formula & symmetry & functional & remark & calculated VBM–CBM gap [eV] & observed \\
\hline
CsCdBr3 & Imma & HSE & - & 2.0 & CsCdBr3 (P63/mmc): optical gap 4.1 eV (experimental value quoted from earlier work) \\
spinel Co$_2$GeO$_4$ & - & HSE & - & 3.0 & band gap 3.16 eV (diffuse reflectance) \\
rhombohedral CdSbO$_3$ & R3, No. 146 & r2SCAN+D4 & - & 1.6 & - \\
tetragonal RbGaF$_4$ & P4/mbm, No. 127 & HSEsol & - & 8.0 & - \\
AgIO4 & I-42m & HSE & - & 1.7 & AgIO4 (I41/a): band gap 1.69 eV (direct) \\
CsAlH2 & Cmcm & HSE & - & 1.4 & - \\
hexagonal Ti2ZnB2 (titanium zinc boride) & P-6m2, #187 & r²SCAN & - & 0.0 & - \\
hexagonal LuOCl & P6$_3$mc, No. 186 & r2SCAN+rVV10 & - & 4.9 & - \\
SrCdHf2O6 & R3 & r2SCAN+rVV10 & - & 4.1 & - \\
rhombohedral Zn$_2$Ni$_3$TeO$_8$ & R$\bar{3}$m, No. 166 & r2SCAN+U & - & 0.9 & - \\
tetragonal BaCu$_2$S$_2$ & I4/mmm, No. 139 & DD-r2SCANH with spin-orbit coupling & - & 1.6 & BaCu2S2 (phase not stated): band gap 2.3 eV \\
tetragonal MgGeP$_2$ & P4$_1$2$_1$2, No. 92 & HSE & - & 1.8 & MgGeP2 (sphalerite, F-43m): band gap 2.0 eV \\
tetragonal Tl$_2$MgF$_4$ & I4/mmm, No. 139 & HSE & - & 4.8 & - \\
orthorhombic Cs$_2$Li$_3$CrTe$_4$ & Ibam, No. 72 & r²SCAN & - & 0.0 & - \\
cubic Na$_2$WO$_4$ & - & HSE & - & 6.7 & - \\
orthorhombic Sc$_4$OsC$_5$ & Pmmm, No. 47 & r²SCAN & - & 0.0 & - \\
orthorhombic K$_2$LiSb & Cmcm, No. 63 & an optimally tuned hybrid with spin-orbit coupling & - & 1.9 & - \\
trigonal NaFe$_2$O$_3$ & P$\bar{3}$m1, No. 164 & r²SCAN & - & 0.0 & - \\
tetragonal Cs$_2$CdCrCl$_6$ & I4/mmm, No. 139 & r2SCAN+rVV10 & - & 0.3 & - \\
hexagonal NaBeP & P6$_3$/mmc, No. 194 & r²SCAN & - & 1.8 & - \\
cubic SrHfF$_6$ & Fm$\bar{3}$m, No. 225 & r²SCAN & - & 8.1 & - \\
rhombohedral CsCdScS$_3$ & R3m, No. 160 & HSE & - & 2.8 & - \\
tetragonal Pr$_2$O$_2$Te & I4/mmm, No. 139 & GGA-PBE & 4f levels left out & 1.6 & optical gap 2.6 eV (roughly, at an unstated temperature, from a diffuse-reflectance Tauc plot, on a powder) \\
rhombohedral Li$_3$Y$_2$AsP$_2$ & R$\bar{3}$m, No. 166 & HSE & - & 0.3 & - \\
Ca4Pd3Ge & Pmn21 & r²SCAN & - & 0.0 & - \\
monoclinic MgMn(CO$_3$)$_2$ & P2/c, No. 13 & r2SCAN+U & - & 4.4 & - \\
triclinic NaPbNbTcO$_6$ & P1, No. 1 & r2SCAN+rVV10 & - & 0.5 & - \\
orthorhombic Ni$_4$AlSi & Pmn2$_1$, No. 31 & r²SCAN & - & 0.0 & - \\
Cs2CdHf2O6 & I4/mmm & HSE & - & 3.7 & - \\
orthorhombic LiLa$_4$CoO$_8$ & Cmmm, No. 65 & r2SCAN+U & - & 2.3 & - \\
vacancy-ordered double perovskite Rb2PdBr6 & Fm-3m & r2SCAN+rVV10 & - & 0.6 & - \\
rhombohedral LiSbO$_3$ & R$\bar{3}$, No. 148 & HSE & - & 5.0 & - \\